face-centered cubic Ir, at 20 GPa | MEAM (force field) | volume per atom 13.5 Å³ per atom [lab value: Ir (Fm-3m) at ambient pressure: volume = 14.15 Å³/atom (diffraction)]
hexagonal BiTaC$_2$ (space group P6$_3$mc) | LAK (remark: doubtful: it includes the strain energy of another functional's geometry) | formation enthalpy 0.70 eV/atom
orthorhombic AlB$_3$N$_4$ (space group Imm2) | PBE+D2 (remark: doubtful: it includes the strain energy of another functional's geometry) | formation enthalpy -0.83 eV/atom
monoclinic Ba$_2$BiTaO$_6$ (space group C2/m), -1% isotropic strain within the (100) plane | PET-OMAD-S (machine-learned potential) | volume per atom 15.4 Å³ per atom